First-principles data

According to r²SCAN+rVV10, AlSb (aluminum antimonide) has a calculated E_g of 1.44 eV. Measurements on it find a band gap of 1.6 eV.
According to r²SCAN, ottemannite Sn2S3 (Pnma) has a cell volume per atom of 24.9 Å³/atom. When Sn2S3 (Pnma) is measured, the volume is 23.28 Å³/atom (diffraction).
At the B3LYP level, cesium silver bismuth chloride double perovskite (Fm-3m, No. 225) (lattice parameters and atomic positions from r2SCAN+rVV10) shows a calculated smallest direct gap of 4.18 eV.
According to revTPSS, Na2Ti6O13 (sodium hexatitanate) (C2/m, No. 12) has a cell volume per atom of 12.3 Å³/atom. In the lab, it shows a volume of 12.20 Å³/atom (diffraction).